Computed values

formula & symmetry & system & functional & remark & result & measured \\
\hline
Al$_5$As$_4$Sb & Imm2, #44 & - & PET-OMAD-S (machine-learned potential) & - & bulk modulus 63 GPa & - \\
Ge$_2$STe & I$\bar{4}$2d, #122 & - & AM05 & - & computed energy band gap 0.0 eV & - \\
SnCa$_3$Sr$_3$S$_8$ & R$\bar{3}$m, #166 & - & DFT (PBEsol) & doubtful & low-frequency dielectric constant 11 & - \\
NbCsNa$_2$O$_4$ & I$\bar{4}$2m, #121 & (001)-plane biaxial strain: -1% & PET-OMAD-S (machine-learned potential) & without LO-TO splitting & highest phonon wavenumber at q = 0 (without LO–TO splitting) 788 cm-1 & - \\
Zn$_2$Ni$_2$NbTi & P$\bar{3}$m1, #164 & uniaxial strain ε = -2% along [1$\bar{1}$00] & PET-OMat-S (machine-learned potential) & - & mean atomic volume 14 A^3/atom & - \\
Cd$_5$S$_4$Te & I$\bar{4}$, #82 & - & DFT (PBEsol) & - & elastic stiffness c13 49.96 GPa; elastic stiffness c33 69.19 GPa; elastic stiffness c44 24.37 GPa; VRH Poisson's ratio 0.365; longitudinal sound speed in the polycrystalline material 3.904 km/s; isotropic aggregate V$_S$ 1.801 km/s & - \\
AlTi & Pmma, #51 & - & RPA@r²SCAN & - & formation energy -0.4 eV/atom & AlTi (P4/mmm): formation enthalpy = -72.81 kJ/mol \\
CuRuNb$_2$ & Fm$\bar{3}$m, #225 & - & HSE06 hybrid DFT & - & mean atomic volume 15 A^3/atom & - \\